First-principles data

HSE06 gives AlGaO4Zn [Imma] a theoretical least direct gap of 5.18 eV.

HSE06 predicts that AlSe4SiY2 [P-3m1] has a theoretical least direct gap of 1.72 eV and a density of 4.00 g/cm³.

Experimentally, Cu2Nb8O21 (C2/m) has a band gap of 1.65 eV (powder, UV-vis diffuse reflectance). HSE06 predicts that Cu2Nb8O21 [C2/m] has a theoretical least direct gap of 2.30 eV, a theoretical band gap with spin-orbit coupling of 2.26 eV, a density of 5.93 g/cm³ and an energy above competing phases of 36 meV/atom.

HSE06 gives Cs2F3O3Tc [P6_3mc] a theoretical least direct gap of 4.63 eV.

HSE06 predicts that Ba2O7Sr2 [P4/m] has a theoretical least direct gap of 4.47 eV.

HSE06 predicts that Ca4O5Zn [I4] has a theoretical least direct gap of 4.92 eV, a density of 3.89 g/cm³ and an energy above competing phases of 64 meV/atom.

r²SCANh predicts that Na2IrN [Cmcm] has a theoretical least direct gap of 0.45 eV, a density of 6.14 g/cm³ and an energy above competing phases of 45 meV/atom.

HSE06 gives AgCuGeSe4Zn [I-4] a theoretical least direct gap of 1.25 eV, a theoretical band gap with spin-orbit coupling of 1.19 eV, a density of 5.51 g/cm³ and an energy above competing phases of -1 meV/atom.

HSE06 gives Bi4O16W3Zn [Ccc2] a theoretical least direct gap of 3.31 eV.

HSE06 predicts that wurtzite-derived zinc silicon nitride has a theoretical least direct gap of 5.16 eV.

When Bi2Se3 (tetradymite, R-3m) is measured, the band gap is 0.27 eV (298 K). r²SCAN+rVV10 gives bismuth triselenide [P2_1/m] a theoretical least direct gap of 0.93 eV.

HSE06 predicts that Al17AsO28 [R3] has a theoretical least direct gap of 2.55 eV.

HSE06 gives Zr2GeSeS4 [P21/m] a theoretical least direct gap of 1.03 eV, a theoretical band gap with spin-orbit coupling of 0.96 eV, a density of 3.65 g/cm³ and an energy above competing phases of 8 meV/atom.

r²SCANh predicts that AlGeLiO4 [P4_122] has a theoretical least direct gap of 6.30 eV, a theoretical band gap with spin-orbit coupling of 6.20 eV, a density of 4.39 g/cm³ and an energy above competing phases of 8 meV/atom.

HSE06 predicts that BN2SbSr3 [Pm-3m] has a theoretical least direct gap of 1.61 eV and a theoretical band gap with spin-orbit coupling of 1.45 eV.

HSE06 gives vanadium(IV) sulfide [P-62c] a theoretical least direct gap of 1.03 eV.

HSE06 predicts that InLiN [P-3m1] has a theoretical least direct gap of 1.57 eV.

HSE06 gives O9Sr4Ta2 [P-3c1] a theoretical least direct gap of 5.78 eV.

r²SCAN+U+rVV10 predicts that FeO(NO3) [Pna21] has a theoretical least direct gap of 2.78 eV.

HSE06 gives Li2YSiN3 [C2/m] a theoretical least direct gap of 3.69 eV and a theoretical band gap with spin-orbit coupling of 3.58 eV.

HSE06 predicts that La2O4SiTe [Pbcm] has a theoretical least direct gap of 3.13 eV and a theoretical band gap with spin-orbit coupling of 3.05 eV.

HSE06 gives CuAlF6 [R-3] a theoretical least direct gap of 3.92 eV.

HSE06 gives B2LaO6Y [Pmn2_1] a theoretical least direct gap of 6.51 eV.

Measurements on SnO2 (P42/mnm) find a band gap of 3.6 eV (300 K, optical) and a band gap of 3.6 eV (n-type). HSE06 gives rutile SnO2 [P42/mnm] a theoretical least direct gap of 2.84 eV and a theoretical band gap with spin-orbit coupling of 2.84 eV.

HSE06+D3 predicts that Cs3CuLi2Te3 [Cmme] has a theoretical least direct gap of 2.32 eV, a theoretical band gap with spin-orbit coupling of 1.98 eV, a density of 5.12 g/cm³ and an energy above competing phases of 21 meV/atom.

HSE06 predicts that AcNbO8Th2 [I-42m] has a theoretical least direct gap of 5.42 eV.

PBEsol predicts that CaSiSr [Pnma] has a theoretical least direct gap of 0.35 eV.

HSE06 predicts that Br2SZn [C2] has a theoretical least direct gap of 3.74 eV.

HSE06 predicts that SrCu2O4 [I41/a] has a theoretical least direct gap of 2.31 eV.

r²SCAN+rVV10 gives Al6GaSb7 [P6_3] a theoretical least direct gap of 1.23 eV.

HSE06 gives AlCsTe2 [C2/c] a theoretical least direct gap of 3.09 eV and a theoretical band gap with spin-orbit coupling of 2.76 eV.

HSE06 gives Ruddlesden-Popper dibarium stannate a theoretical least direct gap of 4.72 eV.